Calculated properties

rhombohedral Rb3YI6 (space group R-3); PET-MAD-S 1.6 (machine-learned potential); bulk modulus: 10 GPa
Pb4CdTe5 (space group I4/m); GFN1-xTB (tight binding); bulk modulus: 75 GPa
tetragonal B2CS (space group I-42d); r2SCAN; bulk modulus: 220 GPa
LaNbSi3 (space group P63/mmc); PBEsol; bulk modulus: 124 GPa
tetragonal Mn2OsAl3 (space group P4/mmm); PBEsol; bulk modulus: 168 GPa
rhombohedral BaZnS2O8 (space group R-3); PBEsol; bulk modulus: 59 GPa
cubic Be4IrAl (space group F-43m); PBEsol; bulk modulus: 190 GPa
PdAgN2 (space group R-3m); MACE-MPA-0 (machine-learned potential); bulk modulus: 135 GPa
hexagonal CaNi3Al2 (space group P6/mmm); SevenNet-l3i5 (machine-learned potential); bulk modulus: 116 GPa
orthorhombic W2Mo4RuCu (space group Pmmm); PET-OMAD-S (machine-learned potential); bulk modulus: 256 GPa
ScAl2CNO (space group R-3m); PBEsol; bulk modulus: 187 GPa
trigonal HfTi2Pt9 (space group P-3m1); PBEsol; bulk modulus: 263 GPa
rhombohedral RaSrF2 (space group R-3m); PET-MAD-S 1.6 (machine-learned potential); bulk modulus: 39 GPa
Hf2GaN (space group P63/mmc); HSE06; bulk modulus: 171 GPa
rhombohedral InGa5As6 (space group R3); PET-MAD-S 1.6 (machine-learned potential); bulk modulus: 61 GPa
orthorhombic iron tetraboride; PET-OMAD-S (machine-learned potential); bulk modulus: 262 GPa; vs measured: bulk modulus = 252 GPa (orthorhombic Pnnm, 300 K, single crystal X-ray diffraction in diamond anvil cell)